According to r2SCAN, the lithium zinc oxide Li10Zn4O9 (P4_2/nmc) has a calculated E_g (direct) of 2.96 eV.

According to r2SCAN, NaSc(SeO3)2 (Pnma) has an average volume per atom of 14.3 A^3/atom. In the lab, NaSc(SeO3)2 (Pnma) shows a volume of 14.24 Å³/atom (298 K, diffraction).

At the r2SCAN level, the calcium copper phosphide CaCuP (P6_3/mmc) shows a density of 4.07 g/cm³, an energy relative to competing phases of -131 meV atom⁻¹ and an energy of cohesion of 4.12 eV atom⁻¹.

At the a calculation of effective masses (r2SCAN on HSE06's structure, without spin-orbit coupling) level, the yttrium copper telluride YCuTe2 (P3m1) shows a lowest hole effective mass in any crystal direction of 0.30 m_e, a largest principal effective mass of holes of 0.71 m_e, a hole density-of-states effective mass of 1.25 m_e, a separation ΔE between the top valence band and the next lower band at the hole band edge of 0.01 eV and a minimum VB1–VB2 splitting over states near the VBM of 0.00 eV.